Compound, Symmetry, System, measured, Method, Remark, Result
Cu16Fe8RhSe32Si7, "C2, no. 5", -, -, r²SCAN, -, V/N 21.0 Å3/atom
CuHfNaSe3, "Pnma, no. 62", -, volume = 22.00 Å³/atom (diffraction), r2SCAN+rVV10, -, V/N 21.7 Å3/atom
Y12In11SbS36, Pm, -, -, HSE06+D3, -, computed energy band gap 2.07 eV
Na2Pd3O4, Immm, -, -, r2SCAN+rVV10, -, net magnetization 0.00 Bohr magnetons per atom
yttrium calcium oxyborate, "Cm, no. 8", -, -, HSE, -, computed energy band gap 6.20 eV
Ag6CaSn2, "R-3m, no. 166", -, -, r2SCAN+rVV10, -, V/N 21.8 Å3/atom
La4ON3, Cmmm, (010) surface, -, r²SCAN, "on the LaN side of (010), next to La and N", "kinetic barrier to dissociative adsorption of H2 gas with the r2SCAN meta-GGA 0.055 eV; r2SCAN E_act for H2_ads dissociation 0.12 eV; r2SCAN transition-state energy for H2 dissociation 0.06 eV; adsorption energy ΔE_ads of H2 dissociated into neighboring fragments, calculated with r2SCAN -0.57 eV"
smithite (AgAsS2), -, -, -, r2SCAN+rVV10, -, net magnetization 0.00 Bohr magnetons per atom